Compound	Symmetry	Case	experiment	Method	Remark	Result
Cr$_3$Si	Pm-3n, No. 223	anti-site disordering, S$_{LRO}$ = 0.75, versus 1 for the ordered crystal and 0 for random site occupancy, static ions, orientational average	-	r2SCAN + Kubo-Greenwood on PBEsol geometries	not checked against measurements	residual electrical resistivity 101 uOhm cm
Si–N bond-breaking reaction between H$_3$PO$_4$ and Si(NH$_2$)F$_2$-NH$_2$ (silicon nitride in the cluster approximation) under aqueous conditions	-	3 additional explicit water molecules, 1 M etchant, associative mechanism	-	ωB97M-V/C-PCM//B3LYP-D4	this method missed its lab check; ωB97M-V's Si-N barriers are far below those from measured etch rates	Δ‡G at 25 °C (greatest increase from the reactants or any preceding local minimum) 59.6 kJ mol⁻¹; base-10 logarithm of the per-bond Eyring rate in s⁻¹ at 25 °C and an etchant concentration of 1 mol L⁻¹ 2.3
a single Ir adatom at an A step (with a square microfacet), with Bi in every second site of its edge, of Ir(111)	-	-	-	r2SCAN+rVV10	this method missed its lab check on metal adatoms; the adatom is metastable, as it's lower once it enters or rearranges the surface; the added element's arrangement is assumed	E$_{ads}$(step foot) relative to the gas-phase atom (negative = exothermic) -6.572 eV
amorphous Si$_2$N$_2$O surface terminated with 1.7 NH$_2$, 3.4 OH and 3.4 NH groups per nm²	-	reaction N-H* + HfCp(NMe2)3 → N-Hf(C5H5)(NMe2)2* + HNMe2 (HfCp(NMe2)3 = (cyclopentadienyl)tris(dimethylamido)hafnium), surface cell area 1.18 nm²	-	r2SCAN+rVV10	one patch of a glass that a learned potential made; the slab has a lower form	transition-state Bader charge of the reacting H atom 0.48 e; transition-state Bader charge of the reacting Hf atom 2.39 e
H interstitial in 1:3:6 (In:Ga:Zn) amorphous In-Ga-Zn oxide	-	154-atom model no. 5	-	DD-PBE0 + transition-state theory with r2SCAN prefactors	a learned potential made the glass; the activation energy is too high, to judge by measurements; the highest saddle's energy is only estimated	activation energy of the defect's diffusivity at charge +1, 100 to 400 °C 1.21 eV; log10 of the diffusion pre-exponential factor D$_0$ in cm²/s, charge state +1, 100 to 400 °C -2.0
La$_2$MgCu$_2$	P4/mbm, No. 127	after r2SCAN structural relaxation	-	r2SCAN + SOC + Boltzmann transport with a constant mean free path	the same calculation in r2SCAN missed its lab check	ordinary R$_H$ at 295 K (H ∥ a, low-field limit, negative if electron-like) -1.38 ×10⁻¹⁰ m³/C; low-field ordinary Hall coefficient R$_H$ at 295 K for B ∥ c -2.14 ×10⁻¹⁰ m³/C; orientationally averaged weak-field ordinary Hall coefficient at 295 K -1.63 ×10⁻¹⁰ m³/C
bare, distorted (100) surface of cubic TaN	-	F atom (in C4F6; bonded to C, and to Ta of the surface; one of 2 alike) of reacted octafluorocyclobutane (split into C4F6 (on Ta) and 2 × F (on Ta)), adsorbate coverage of 0.65 per nm²	-	RPBE ΔSCF on r2SCAN+rVV10 geometries	not checked against measurements; the thin slab distorts; the surface is metastable, as it has a lower form; the slab is probably too thin, so it may be 0.4 eV off; other products may be lower	ΔBE(F 1s) vs. F bonded to C in C$_4$F$_8$(g) (adsorbate-free surface work function Φ added) -3.10 eV
the reaction C2* → 2 C* on Ni/Si-terminated NiSi(010) (axes b < a < c)	-	-	-	harmonic transition-state theory on optB88-vdW//rev-vdW-DF2	the same calculation in rev-vdW-DF2 missed its lab check on barriers; the surface itself rearranges	decadic logarithm of the forward rate coefficient in s⁻¹ at 200 °C -1.7; decadic logarithm of the forward rate coefficient in s⁻¹ at 300 °C 0.8; decadic logarithm of the forward rate coefficient in s⁻¹ at 400 °C 2.6; log10 of the reverse rate constant in s⁻¹ at 300 °C, per site at unit coverages 1.0
aminated monoclinic HfO$_2$(001) slab (bridging NH$_2$: 3.8 nm⁻², bridging OH: 3.8 nm⁻²) with 1.9 HCl nm⁻² adsorbed	-	removal of one surface atom as H2O(g), 1.05 nm² supercell	-	r2SCAN+rVV10	not checked against measurements; a rebuilt layer, which a real surface needn't reach; an upper bound; the starting surface has a lower form	energy of removal at the most favourable site found, using surface ligands where any are needed 2.33 eV
K4P3	Cmcm	axes a < b < c	a = 5.049, b = 11.197, c = 14.788 Å (diffraction, on the paper's own axes)	r2SCAN meta-GGA	without dispersion, so weakly bound layers or chains may lie too far apart	lattice parameter a 4.982 angstrom; unit cell dimension b 11.327 angstrom; lattice parameter c 14.883 angstrom
SiB$_3$	Imma, No. 74	-	-	r2SCAN+rVV10//rev-vdW-DF2	not checked against measurements	Gibbs free energy of formation at 200 °C (harmonic approximation) -0.044 eV/atom; Gibbs free energy of formation at 300 °C (harmonic approximation) -0.044 eV/atom; Gibbs free energy of formation at 400 °C (harmonic approximation) -0.044 eV/atom
interfacial S in the Cu(111)/Ta-TaN(0001) coincidence interface (Ta-terminated TaN, WC structure type)	-	one solute atom per 0.66 nm², with TaN strained -0.6% and -0.6% to fit a 4:3 surface-cell match at 30° rotation	-	r2SCAN meta-GGA	not checked against measurements; an idealized interface, with no sites tried inside the TaN; the host has moments that may be an artifact; the conductor would break within itself first	ΔE$_{seg}$^s, bulk Cu substitutional site → Cu fracture surface (negative if segregation is favored) -2.22 eV
a regular Ga-O bond near the interface of amorphous SiO2 on β-Ga2O3(010)	-	1.5 Å into the β-Ga2O3 from interface 1, total charge 0, reaction: Ga-O + H2 → Ga-H + H-O	-	HISS	one path at one site in one model; not checked against measurements	forward activation energy 1.34 eV; activation energy for the reverse reaction, E$_a$,r 0.67 eV; energy difference between final and initial states, E$_f$ − E$_i$ 0.67 eV
gas-phase reaction Al(NMe2)2 → Al(NMe2) + NMe2	-	-	-	a collision-limit estimate on PBE0-D3(BJ)	not checked against measurements	common logarithm of an upper bound on the high-pressure-limit rate constant in s⁻¹ at 200 °C -2.7; common logarithm of an upper bound on the high-pressure-limit rate constant in s⁻¹ at 300 °C 1.0; common logarithm of an upper bound on the high-pressure-limit rate constant in s⁻¹ at 400 °C 3.7
the gas-phase ion-pair formation e⁻ + Ge(OAc)2 → Ge(OAc)⁺ + OAc⁻ + e⁻	-	-	-	ωB97M-V//ωB97X-D3(BJ)	not checked against measurements	reaction threshold energy from thermochemistry at 0 K 7.71 eV
TiSi2	Fddd	C54 structure, axes b < a < c	-	r2SCAN meta-GGA	-	Bader charge of Ti (on the site beside 10 Si) 1.21 e; Bader charge of Si (on the site beside 5 Si and 5 Ti) -0.61 e